Simulation summary

Compound & Symmetry & Case & experimental value & Method & Remark & Highest zone-center phonon frequency [cm⁻¹] \\
\hline
L12 LaSn$_3$ & Pm$\bar{3}$m & - & - & PET-MAD-S 1.6 (machine-learned potential) & without LO-TO splitting & 127 \\
LiBiZr2O6 & P4/mmm & - & - & PBE & without LO-TO splitting & 750 \\
Hf1 Se8 Ta3 & I$\bar{4}$2m & - & - & MACE-MPA-0 (machine-learned potential) & without LO-TO splitting & 213 \\
Ga4Sb3P & P-43m & on the lattice of In4Sb3P & - & r2SCAN & without LO-TO splitting & 223 \\
B2 Fe2 Mn1 Pd1 & Cmm2 & - & - & SevenNet-l3i5 (machine-learned potential) & without LO-TO splitting & 551 \\
wurtzite InN & P63mc & +0.75% shear strain between [11-20] and [0001] & InN (F-43m): highest zone-centre phonon = 457 cm⁻¹ (film, Raman scattering) & GFN1-xTB (tight binding) & without LO-TO splitting & 432 \\
C2 Si1 Ta1 V2 & P3m1 & - & - & PET-OMat-S (machine-learned potential) & without LO-TO splitting & 667 \\
ordered Ga$_{0.4}$Al$_{0.6}$As & I$\bar{4}$m2 & -0.8% biaxial strain parallel to (001) & - & PBE & without LO-TO splitting & 381 \\
Mg2 Pb1 S5 Sn2 & I4/mmm & - & - & PBE & without LO-TO splitting & 327 \\
Sr2VMoO6 & Fm-3m & - & - & SevenNet-l3i5 (machine-learned potential) & not the ground state; without LO-TO splitting & 757 \\
Hg1 Pb1 S1 Se1 & Pmm2 & - & - & SevenNet-0 (machine-learned potential) & without LO-TO splitting & 192 \\
F1 Li1 & Fm$\bar{3}$m & - & highest zone-centre phonon = 305.2 cm⁻¹ & LDA & without LO-TO splitting & 345 \\
BaPbTi2O6 & P4mm & - & - & PBEsol & without LO-TO splitting & 731 \\
ordered Mg$_{0.75}$Zn$_{0.25}$O & Cmmm & - & - & PBE & without LO-TO splitting & 546 \\
Bi3 Ca2 Mg4 P1 & P3m1 & - & - & PET-OMAD-S (machine-learned potential) & without LO-TO splitting & 296 \\
Rh2PtNi & P3m1 & - & - & PET-OMat-S (machine-learned potential) & without LO-TO splitting & 246 \\